Computed values

r2SCAN meta-GGA gives orthorhombic VCo5Pt6 (Immm) a volume of 13.5 Å³/atom.
r²SCAN+rVV10 gives Mn2V3Te8 (C2/m) a volume of 25.9 Å³/atom.
r2SCAN meta-GGA gives orthorhombic La3YAl2 (Pmc21) a volume of 29.9 Å³/atom.
r²SCAN+U+rVV10 gives RbNaFeCl4 (P21) a volume of 26.9 Å³/atom.
r²SCAN+U gives tetragonal CrGeWO6 (P42nm) a volume of 10.2 Å³/atom.
r2SCAN meta-GGA gives BaSrPt4Sn2 (P-6m2) a volume of 24.9 Å³/atom.
r2SCAN meta-GGA gives rhombohedral Li3Ag5F8 (R-3m) a volume of 12.3 Å³/atom.
r2SCAN meta-GGA predicts that Ni3Pd (I4/mmm) has a volume of 11.7 Å³/atom.
r²SCAN+U+rVV10 gives KCo2CrCl8 (R-3) a volume of 23.5 Å³/atom.
r2SCAN meta-GGA predicts that rhombohedral BaCoSi2 (R-3m) has a volume of 20.2 Å³/atom.
r²SCAN+rVV10 predicts that hexagonal BaCaSe2 (P63/mmc) has a volume of 30.4 Å³/atom.
r2SCAN meta-GGA predicts that tetragonal Ni4Al (I4/m) has a volume of 10.9 Å³/atom.
r2SCAN meta-GGA predicts that orthorhombic Sr2Pd6AsTe (Pmmn) has a volume of 21.5 Å³/atom.
r²SCAN+U predicts that NiMnP2O7 (C2) has a volume of 10.9 Å³/atom.
In experiments on NaVOF4·H2O (Pna21), the volume is 11.33 Å³/atom (100 K, diffraction). r2SCAN meta-GGA predicts that orthorhombic NaVOF4·H2O (Pna21) has a volume of 11.4 Å³/atom.
r2SCAN meta-GGA predicts that orthorhombic AgCuSbO4 (Imma) has a volume of 12.8 Å³/atom.